DFT results

| crystal | symmetry | theory | remark | result | lab value |
|---|---|---|---|---|---|
| wolframite-type MgWO$_{4}$ | - | r2SCAN+D3 | the highest of several in any direction | wavenumber of the LO mode at the zone centre 929 1/cm | - |
| Al1 O3 Pr1 | R$\bar{3}$c | LDA | - | compression modulus 215 GPa | - |
| Fe1 Ge2 | I4/mcm | B3LYP | - | E$_{form}$ 0.26 eV atom⁻¹ | - |
| Cr2O3 | R-3c | PBEsol | - | lattice constant a 4.843 Å; length of lattice vector c 13.742 Å | a = 4.961 Å (corundum, 298 K) |
| spinel Co$_{3}$O$_{4}$ | - | revPBE+D3 | D3 may have made this false | C33 299 GPa; C44 90.9 GPa; C66 90.9 GPa | - |
| Bi2CdS4 | C2/m | revPBE+D3 | - | E$_{form}$ -0.53 eV atom⁻¹ | - |
| Ba5 In4 S7 Te4 | Imm2 | r²SCAN | - | crystal cohesive energy 4.04 eV atom⁻¹ | - |
| Br1 Cu1 Se3 | Pmna | B3LYP | - | calculated minimum direct band gap 2.75 eV | - |
| SmAlO3 | Pnma | B3LYP | - | G (polycrystalline average) 116 GPa; isotropic Young's modulus 289 GPa; isotropic Poisson's ratio 0.244; C11 281 GPa; C12 116 GPa; C13 105 GPa | shear modulus 123 GPa (perovskite, isotropic aggregate) |
| CsOH | Cmc21 | r2SCAN+D3 | - | calculated minimum direct band gap 4.57 eV | - |
| siderite (FeCO3) | R-3c | PBE | - | C33 128 GPa; C44 32.5 GPa; C66 52.8 GPa | C33 125 GPa (by Brillouin spectroscopy), C44 41 GPa (by Brillouin spectroscopy), C66 59 GPa (give or take 3, by Brillouin spectroscopy) |
| Ti4Ni2O | Fd-3m | r2SCAN+D4 | - | V/N 12.7 A^3/atom | volume 12.98 Å³/atom (diffraction) |
| filled skutterudite LaOs$_{4}$Sb$_{12}$ | - | vdW-DF-cx | - | longitudinal wave velocity v$_{l}$ 4.38 km s⁻¹; transverse sound velocity 2.42 km s⁻¹; characteristic Debye temperature Θ 276 K | Debye temperature 270 K (single crystal, calorimetric, relaxation calorimetry) |
| hexagonal close-packed Tc | - | OFR2 | - | V/N 14.1 A^3/atom | volume 14.30 Å³/atom (diffraction) |
| I5 La1 O16 V1 | P2$_{1}$/c | r2SCAN+rVV10, corrected for spin-orbit coupling | - | E$_{form}$ -1.08 eV atom⁻¹ | - |
| brucite Mg(OH)2 | P-3m1 | PBE+D3 | - | lattice constant a 3.159 Å; length of lattice vector c 4.609 Å | a = 3.142, c = 4.758 Å (C6 type (CdI2)) |